PBEsol run on TaRuRhCu (#47) finished: minimum optical phonon frequency ω_min at the Γ point (imaginary modes negative) = 121.3 1/cm, EPC constant λ = 0.393, electronic mean free path ℓ at room temperature = 4.491 nm
PBEsol run on orthorhombic FeS2, -0.75% biaxial strain in the (001) plane finished: minimum optical phonon frequency ω_min at the Γ point (imaginary modes negative) = 210.8 1/cm, directionally averaged lattice thermal conductivity κL at room temperature = 74.30 W m⁻¹ K⁻¹, directionally averaged lattice thermal conductivity at room temperature without isotope scattering = 81.13 W m⁻¹ K⁻¹; vs lab value: unstrained FeS2 (Pa-3): thermal conductivity = 47.8 W/(m K) (single crystal, 295 K)
r2SCAN run on Y2ScGaN4 (Pmmm) finished: minimum optical phonon frequency ω_min at the Γ point (imaginary modes negative) = -233.3 1/cm
PET-MAD-S 1.6 (machine-learned potential) run on Rb2CdF4 (#139) finished: minimum optical phonon frequency ω_min at the Γ point (imaginary modes negative) = 58.16 1/cm
PBEsol run on Pd3Se2 (#155) finished: minimum optical phonon frequency ω_min at the Γ point (imaginary modes negative) = 121.3 1/cm
r2SCAN run on HfCu2 (P6/mmm), +2.25% biaxial strain in the (0001) plane, other dimensions held (remark: doubtful) finished: minimum optical phonon frequency ω_min at the Γ point (imaginary modes negative) = 115.4 1/cm
r2SCAN run on Cu3Au-type Pt3In, +3.6% uniaxial strain along [001] finished: minimum optical phonon frequency ω_min at the Γ point (imaginary modes negative) = 89.02 1/cm
GFN1-xTB (tight binding) run on Ti (#191), -0.75% uniaxial strain along [0001] finished: minimum optical phonon frequency ω_min at the Γ point (imaginary modes negative) = -51.54 1/cm